Computed values

When unstrained ZnO (P63mc) is measured, the volume is 11.90 Å³/atom (293 K, diffraction). At the PBE level, zinc oxide (-1.5% biaxial strain in the (11-20) plane) shows a volume of 12.2 Å³/atom.
At the PET-OMAD-S (machine-learned potential) level, AlPb in R-3m shows a volume of 24.6 Å³/atom.
According to PBE, Na6LiCuS4 in C2/m has a volume of 23.1 Å³/atom.
In experiments on ZnPt3 (Pm-3m), the volume is 14.75 Å³/atom (diffraction). According to PBE, L12 ZnPt3 has a volume of 15.2 Å³/atom.
At the SevenNet-0 (machine-learned potential) level, monoclinic VHfO4 in Pc, No. 7 (-1.5% biaxial strain in the (010) plane) shows a volume of 10.9 Å³/atom.
According to r2SCAN, cubic perovskite cesium cadmium fluoride has a volume of 18.1 Å³/atom.
According to PET-MAD-S 1.6 (machine-learned potential), monoclinic ordered Zr0.25Ti0.75Si in Cc, No. 9 (+0.75% biaxial strain in the (001) plane) has a volume of 15.8 Å³/atom.
At the r2SCAN level, LiMnS2 in C2/m (remark: not the ground state) shows a volume of 16.1 Å³/atom.
According to revPBE, rhombohedral Al2BiLaO6 in R32, No. 155 has a volume of 11.4 Å³/atom.
In the lab, unstrained AgAuTe4 (P2/c) shows a volume of 27.81 Å³/atom (diffraction). At the PET-MAD-S 1.6 (machine-learned potential) level, sylvanite (AgAuTe4) (-3% biaxial strain in the (100) plane) shows a volume of 28.2 Å³/atom.
According to revPBE+D3(BJ), rhombohedral ordered Mg0.75Zn0.25O in R-3m, No. 166 (+1% uniaxial strain along [11-20]) has a volume of 9.6 Å³/atom.
According to MACE-MPA-0+D3(BJ) (machine-learned potential), monoclinic LuCsS2O8 in C2/m, No. 12 (+1.5% biaxial strain in the (100) plane) has a volume of 18.5 Å³/atom.
In the lab, CuLaS2 (P21/c) shows a volume of 20.86 Å³/atom (diffraction). At the PBEsol level, monoclinic CuLaS2 in P21/c, No. 14 shows a volume of 19.9 Å³/atom.
When unstrained Ti2N (I41/amd) is measured, the volume is 12.58 Å³/atom (diffraction). At the GFN1-xTB (tight binding) level, δ′-dititanium nitride in I41/amd, No. 141 (-2% biaxial strain in the (001) plane) shows a volume of 12.1 Å³/atom.
According to PET-OMat-S (machine-learned potential), trigonal Cd3S2Se in P3m1, No. 156 (at 3 GPa) has a volume of 25.9 Å³/atom.
According to PBE, cubic HgMoTa2 in Fm-3m, No. 225 has a volume of 18.1 Å³/atom.
At the PBE level, CdZn3O4 in Amm2 (+1% biaxial strain in the (001) plane) shows a volume of 13.5 Å³/atom.
Measurements on CuGaO2 (R-3m) find a volume of 11.32 Å³/atom (diffraction). At the PBEsol level, 2H-CuGaO2 in P63/mmc shows a volume of 10.9 Å³/atom.
In the lab, Bi2O3 (P-421c) shows a volume of 16.91 Å³/atom (diffraction). According to CHGNet 0.3.0+D3(BJ) (machine-learned potential), cubic bismuth oxide in Fd-3m, No. 227 has a volume of 17.6 Å³/atom.
According to WC, TiNbO4 in I-4m2 (+1.6% uniaxial strain along [110]) has a volume of 12.2 Å³/atom.
Experiment gives AlTaO4 (C2/m) a volume of 11.73 Å³/atom (diffraction). At the vdW-DF2 level, AlTaO4 in I-4m2 shows a volume of 12.3 Å³/atom.
According to PBEsol, trigonal ordered Sn0.25Si0.25Ge0.5 in P3m1, No. 156 (P3m1 order with 33% unlike pairs) has a volume of 24.8 Å³/atom.
Experimentally, CuAu (P4/mmm) at ambient pressure has a volume of 14.39 Å³/atom (diffraction). According to PBEsol, L10 CuAu (at 6 GPa) has a volume of 13.8 Å³/atom.
At the WC level, monoclinic ordered LiTa0.5Nb0.5O3 in C2, No. 5 shows a volume of 11.9 Å³/atom.